{"compound": "SnPb5SeTe2S3", "space_group": "Pm", "method": "DFT (PBEsol)", "remark": "doubtful: two programs disagree under PBEsol", "conduction-band effective mass [m_e]": 0.49}
{"compound": "Cd2Hg8Se3S5Te2", "space_group": "C2", "method": "PET-OMat-S (machine-learned potential)", "atomic volume [Å3/atom]": 29.8}
{"compound": "Sc4Rh2CoPd", "space_group": "R-3m", "system": "(10-10) surface, 6.5 Å film", "method": "DFT (PBEsol)", "density of states N(E) averaged over approximately EF ± 0.2 eV [states/eV per atom]": 0.687}
{"compound": "orthorhombic copper cadmium germanium sulfide", "method": "hybrid DFT (HSE06)", "calculated maximum bandgap in the neighbourhood of the Fermi energy [eV]": 1.681, "calculated energy gap between occupied and unoccupied states [eV]": 1.681, "experiment": "band gap 2.05 eV (orthorhombic wurtzite-like, quoted from earlier experiment)"}
{"compound": "In3Se", "space_group": "R-3m", "system": "S substituting for Se, 1 in 7", "method": "DFT (PBEsol)", "density of states N(E) averaged over approximately EF ± 0.4 eV [states/eV per atom]": 0.395}
{"compound": "Y3InO", "space_group": "P63/mmc", "method": "DFT (LDA)", "remark": "doubtful: it includes the strain energy of another functional's geometry", "ΔHf [eV per atom]": -1.58}
{"compound": "Si2SSe3", "space_group": "Cm", "system": "As substituting for Se (site 3 of 3), 1 in 18", "method": "DFT (LDA)", "net magnetic moment of the simulation cell (spin only) [μB]": 1, "largest local spin magnetic moment μ_spin [μB]": 0.714}
{"compound": "W2N3", "space_group": "P63/mmc", "system": "As substituting for N (3-fold site), 1 in 24", "method": "r2SCAN+rVV10", "substitutional energy [eV]": -0.19}
{"compound": "As14InTe20", "space_group": "R3", "method": "DFT (LDA)", "calculated energy gap between occupied and unoccupied states [eV]": 0.000}
{"compound": "MgPt5Pd2", "space_group": "I4/mmm", "system": "(100) surface, 9.7 Å film", "method": "HSE12", "vacuum work function [eV]": 5.20}
{"compound": "Y3PtAu2In3", "space_group": "P31m", "system": "neutral H interstitial, 27-atom cell", "method": "DFT (r2SCAN)", "maximum displacement of a host atom from its unrelaxed position [Å]": 0.054}
{"compound": "Sn2GeSi5", "space_group": "Cmm2", "system": "neutral antisite Sn on the Ge sublattice, 32-atom cell, from the pure elements", "method": "SCAN", "remark": "doubtful: it includes the strain energy of another functional's geometry", "defect formation energy [eV]": 0.38}
{"compound": "Zr2Co12P7", "space_group": "P-6", "system": "B substituting for P (site 1 of 3), 1 in 14", "method": "DFT (PBEsol)", "remark": "doubtful: the average over energy may be far from the value at the Fermi level itself, and can even change the other way", "spin polarisation near the Fermi level [%]": -21.59}
{"compound": "AlGaGeO5", "space_group": "Cmc21", "method": "DFT (LDA)", "remark": "doubtful: it includes the strain energy of another functional's geometry", "ΔHf [eV per atom]": -2.43}
{"compound": "ZrSnO4", "space_group": "I-4m2", "system": "(100) surface, 7.9 Å film", "method": "DFT (LDA)", "calculated smallest direct gap [eV]": 2.910}
{"compound": "Co3Zn (11-20)", "space_group": "P-6m2", "system": "3.8 Å film", "method": "DFT (PBEsol)", "density of states N(E) averaged over approximately EF ± 0.2 eV [states/eV per atom]": 1.031, "spin polarisation near the Fermi level [%]": -62.76, "largest local spin magnetic moment μ_spin [μB]": 1.893}